Simulation summary

Compound  Symmetry  System  Theory  Remark  Result  experiment
ordered HgSe0.5Te0.5  R3m, No. 160  (10-10) in-plane biaxial strain of +1%  Stillinger-Weber (force field)  -  atomic volume 31.1 Å3/atom  -
layered CoLiO2  -  -  revPBE  -  polycrystalline shear modulus in the Voigt-Reuss-Hill approximation 84.09 GPa; modulus of elasticity (Hill average) 210.4 GPa; elastic stiffness constant C11 330.3 GPa; elastic stiffness constant C12 94.00 GPa; elastic stiffness constant C13 61.77 GPa  shear modulus = 80 GPa (pulse-echo ultrasound), Young's modulus = 198 GPa (pulse-echo ultrasound)
Cu2Pt3Co  P3m1, No. 156  -  revPBE  -  electronic DOS in a window of about ±0.2 eV centered on the Fermi energy 0.715 states/eV per atom; near-E_F spin polarization -41.74 %; max. atomic spin moment m_s 1.872 Bohr magnetons  -
antifluorite Li2Se  Fm-3m  +0.5% biaxial strain in the (110) plane  SevenNet-l3i5 (machine-learned potential)  -  energy relative to the unstrained structure 0.209 meV atom⁻¹; average in-plane normal stress (+ tensile, − compressive) 0.359 GPa  -
SiO2  Fd-3m, No. 227  under uniaxial strain of +3.6% in the [001] direction  Vashishta (force field)  -  energy relative to the unstrained structure 3.216 meV atom⁻¹; uniaxial stress (tension positive) 1.690 GPa  -
SnMgO3  Pnma, No. 62  -  hybrid DFT (HSE06)  -  calculated direct band gap 3.927 eV  -
ZnHg2Mg3S6  P3m1, No. 156  -  PET-OMAD-S (machine-learned potential)  -  atomic volume 22.9 Å3/atom  -
NbP  P-6m2  -  DFT (PBE)  -  atomic volume 16.1 Å3/atom  -
PdNi3  R-3m, No. 166  -  DFT (PBEsol)  -  electronic DOS in a window of about ±0.2 eV centered on the Fermi energy 1.634 states/eV per atom; mean magnitude of the group velocity on the Fermi surface 2.581 10⁵ m/s; near-E_F spin polarization -76.19 %; max. atomic spin moment m_s 0.707 Bohr magnetons  -
WNbCAs  Pmma, No. 51  -  DFT (PBE)  -  electronic DOS in a window of about ±0.2 eV centered on the Fermi energy 0.540 states/eV per atom  -
PtHfS4  P2/m, No. 10  (100) in-plane biaxial strain of +1.5%  GW (G0W0 from PBE)  -  calculated direct band gap 1.797 eV  -
Ni2Pt3Co3  Pmm2, No. 25  -  EAM (force field)  -  compression modulus 209 GPa  -
wurtzite AlN  -  under uniaxial strain of +2% in the [11-20] direction  B3PW91  -  calculated direct band gap 5.894 eV  unstrained AlN (2H, P63mc): band gap = 6.2 eV (direct)
SnGe2SiO8  P3, No. 143  5 GPa  DFT (PBEsol)  -  atomic volume 16.3 Å3/atom  -
Mo3Zr3CN5  P3m1, No. 156  -  DFT (PBE)  -  atomic volume 11.2 Å3/atom  -
NiRu5Ti4  P4/mmm, No. 123  (110) in-plane biaxial strain of -1.5%  DFT (PBE)  -  magnetic moment 0.13 μ_B/atom  -
SnWSSe3  P3m1, No. 156  -  MS2  -  calculated VBM–CBM gap 0.00 eV  -
PtCu5  Cmmm  -1% uniaxial strain along [001]  PET-OMAD-S (machine-learned potential)  -  energy relative to the unstrained structure 0.301 meV atom⁻¹; uniaxial stress (tension positive) -0.811 GPa  -
WZ InAs  -  -  RPBE  -  compression modulus 45 GPa  InAs (F-43m): bulk modulus = 58 GPa (300 K)
Cu3Au-type InPt3  -  -  rSCAN  -  ΔE_f -0.43 eV atom⁻¹  -
Nb2HfZr2N5  R3m, No. 160  -  r²SCAN+rVV10  doubtful: it includes the strain energy of another functional's geometry  ΔE_f -1.75 eV atom⁻¹  -
MoNbN2  P-3m1, No. 164  under uniaxial strain of -1.5% in the [0001] direction  DFT (r2SCAN)  -  calculated VBM–CBM gap 0.00 eV  -
Mg2Hg4S3Se3  P3m1  -  PET-MAD-S 1.6 (machine-learned potential)  -  polycrystalline shear modulus in the Voigt-Reuss-Hill approximation 14.93 GPa; modulus of elasticity (Hill average) 40.74 GPa; elastic stiffness constant C11 70.60 GPa; elastic stiffness constant C12 43.41 GPa; elastic stiffness constant C13 34.85 GPa; elastic stiffness constant C33 84.35 GPa  -
InCuGaO4  R3m, No. 160  7.5 GPa  DFT (PBEsol)  -  magnetic moment 0.14 μ_B/atom  -